1. trigonal SrMg<sub>2</sub>N<sub>2</sub> in P-3m1, -0.75% strain applied along the [1-100] axis: r²SCAN average volume per atom 14 Å^3/atom
2. tetragonal LiBaSF in P4/nmm: r²SCAN average volume per atom 20 Å^3/atom
3. KNi2Se2 in I4/mmm, at 12 GPa: HSE average volume per atom 17 Å^3/atom; vs measured: KNi2Se2 (I4/mmm) at ambient pressure: volume 20.49 Å³/atom (300 K, diffraction)
4. wurtz-stannite Ag<sub>2</sub>CdSiS<sub>4</sub>, (010) in-plane biaxial strain of -2.4%: GGA-PBEsol average volume per atom 21 Å^3/atom
5. Ba2AlTe4 in P21/m: HSE average volume per atom 37 Å^3/atom
6. orthorhombic Ca<sub>2</sub>Au in Cmce: HISS average volume per atom 35 Å^3/atom
7. tetragonal Sc<sub>2</sub>TiInN in P4/mmm: PET-OMat-S (machine-learned potential) average volume per atom 17 Å^3/atom
8. orthorhombic HgZn<sub>2</sub>Te<sub>3</sub> in Imm2: HSE average volume per atom 31 Å^3/atom
9. tetragonal IrPt<sub>4</sub> in I4/m, -1% strain applied along the [110] axis: MACE-MPA-0 (machine-learned potential) average volume per atom 15 Å^3/atom
10. monoclinic hafnia: PET-OMat-S (machine-learned potential) average volume per atom 12 Å^3/atom; vs measured: volume 11.53 Å³/atom (diffraction)
11. tetragonal Mg<sub>2</sub>InBi in P4/mmm: r²SCAN average volume per atom 25 Å^3/atom
12. orthorhombic Ti<sub>4</sub>Cd in Fmmm: optPBE-vdW average volume per atom 18 Å^3/atom
13. Sr2Ge4Sb3As in Cm: MACE-MPA-0 (machine-learned potential) average volume per atom 28 Å^3/atom
14. cubic Cu<sub>6</sub>AsN in Fm-3m: SOGGA11 average volume per atom 19 Å^3/atom
15. orthorhombic TaTiSi<sub>2</sub> in Amm2: GGA-PBEsol average volume per atom 15 Å^3/atom
16. tetragonal CsClF in I4/mmm: SG4 average volume per atom 29 Å^3/atom
17. triclinic BeZnGe<sub>2</sub>Sb<sub>3</sub>P in P1: PET-OMat-S (machine-learned potential) average volume per atom 25 Å^3/atom
18. tetragonal MoPd<sub>8</sub> in I4/mmm: GGA-PBEsol average volume per atom 15 Å^3/atom
19. rhombohedral Sc<sub>3</sub>Bi<sub>2</sub> in R-3m: r2SCAN-L average volume per atom 27 Å^3/atom
20. monoclinic Rb<sub>4</sub>PdPtSe<sub>4</sub> in C2/m: SevenNet-l3i5 (machine-learned potential) average volume per atom 31 Å^3/atom
21. tetragonal YLuV<sub>2</sub>Se<sub>8</sub> in I-4, (001) in-plane biaxial strain of +1.5%: PET-MAD-S 1.6 (machine-learned potential) average volume per atom 25 Å^3/atom
22. tetragonal KAlS<sub>2</sub> in P-4m2: GGA-PBEsol average volume per atom 26 Å^3/atom
23. CaO2 in Immm, at 2.5 GPa: PET-OMat-S (machine-learned potential) average volume per atom 13 Å^3/atom
24. monoclinic Na<sub>2</sub>AuCoO<sub>4</sub> in Cm, (100) in-plane biaxial strain of +1.5%: CHGNet 0.3.0+D3(BJ) (machine-learned potential) (remark: doubtful: it relaxed to a cell whose proportions differ from the given one's by over 8%) average volume per atom 14 Å^3/atom
25. hafnon (hafnium silicate), (001) in-plane biaxial strain of -3%: r²SCAN average volume per atom 10 Å^3/atom; vs measured: unstrained HfSiO4 (I41/amd): volume 10.73 Å³/atom (diffraction)
26. tetragonal Al<sub>3</sub>NP<sub>2</sub> in P-4m2, +1.5% strain applied along the [001] axis: r²SCAN average volume per atom 17 Å^3/atom
27. LiZnAsO4 in I-4: r²SCAN average volume per atom 13 Å^3/atom
28. orthorhombic Rh<sub>2</sub>Cd<sub>3</sub>In in Fmmm: r²SCAN average volume per atom 21 Å^3/atom
29. rhombohedral HfNb<sub>3</sub>O<sub>6</sub> in R-3: MACE-MPA-0 (machine-learned potential) average volume per atom 14 Å^3/atom
30. trigonal MgYAu<sub>2</sub>Zn<sub>2</sub> in P-3m1: SCAN+rVV10 average volume per atom 18 Å^3/atom
31. cubic ordered RuGe<sub>0.5</sub>Si<sub>0.5</sub> in Fm-3m: DFT-LDA average volume per atom 13 Å^3/atom
32. trigonal SnPbGe<sub>2</sub>Te<sub>6</sub> in P312, (0001) in-plane biaxial strain of -0.5%: rVV10 average volume per atom 33 Å^3/atom